When a sheet of thorium tritelluride [P2₁/m] (2 layers) is calculated with HSE06 hybrid DFT, the computed smallest direct gap is 1.359 eV.
We ran HSE06@PBE on the (001) surface of LaNbO4 [I41/a] (8.6 Å film) and found that its computed smallest direct gap is 5.993 eV. Measurements on LaNbO4 (C2/c) find an optical gap of 4.35 eV (from a fit that allows for excitons, at an unstated temperature, by diffuse reflectance, on a powder).
When Ga₂PAs(112̄0) surface [P3m1] (5.9 Å film) is calculated with HSE06@PBE, the computed smallest direct gap is 2.017 eV. In the lab, GaP0.5As0.5 (alloy, F-43m) shows a smallest direct gap of 2.04 eV (polycrystal, 1e+17 carriers per cm³, 300 K, electroreflectance).
We ran DFT (PBEsol) on the (100) surface of LiBGeO4 [I-4] (4.5 Å film) and found that its computed smallest direct gap is 2.337 eV.
When SnGeO₄(010) surface [Cmmm] (9.8 Å film) is calculated with HSE06@PBE, the computed smallest direct gap is 2.528 eV.
When thortveitite-type cadmium pyroarsenate(110) surface (11.1 Å film) is calculated with PBE0@PBE, the computed smallest direct gap is 4.577 eV.
We ran PBE0@PBE on clinopyroxene magnesium metagermanate(001) surface [C2/c] (5.1 Å film) and found that its computed smallest direct gap is 5.480 eV. In the lab, bulk MgGeO3 (Pbca) shows an optical gap of 5.68 eV (polycrystal, 295 K, diffuse reflectance).
When InAlN₂(010) surface [Cm] (5.0 Å film) is calculated with r2SCAN meta-GGA, the computed smallest direct gap is 1.085 eV. As measured, Al0.5In0.5N (alloy, wurtzite, P63mc) has an optical gap of 2.56 eV (film, sputtered on sapphire, degenerate n-type 10^20-10^21 cm-3, Burstein-Moss shifted).
When a sheet of In₂SeS [P3̄m1] (2 layers) is calculated with HSE06 hybrid DFT, the computed smallest direct gap is 2.086 eV.
We ran HSE06+D3(BJ) on the (110) surface of zinc-blende InAs [F-43m] (13.1 Å film) and found that its computed smallest direct gap is 1.078 eV. Measurements on bulk InAs (sphalerite, F-43m) find a band gap of 0.36 eV (at Γ).
When a (010) film of lead carbonate (about 8 Å thick) is calculated with WC, the computed smallest direct gap is 3.561 eV.
We ran HSE06@PBE on CdHgBeTe₃(112̄0) surface [P3m1] (8.9 Å film) and found that its computed smallest direct gap is 1.870 eV.
We ran r2SCAN meta-GGA on the (11-20) surface of KSbO3 [R-3] (11.0 Å film) and found that its computed smallest direct gap is 2.829 eV.
When Ga₃P₂As(112̄0) surface [P3m1] (3.9 Å film) is calculated with DFT (PBEsol), the computed smallest direct gap is 1.898 eV.
When In₂GaSb₂As(010) surface [Cm] (9.0 Å film) is calculated with DFT (PBEsol), the computed smallest direct gap is 0.853 eV.
We ran HSE06@PBE on the (11-20) surface of TlBiS2 [R-3m] (8.3 Å film) and found that its computed smallest direct gap is 2.257 eV. Measurements on bulk TlBiS2 (R-3m) find a band gap of 0.4 eV.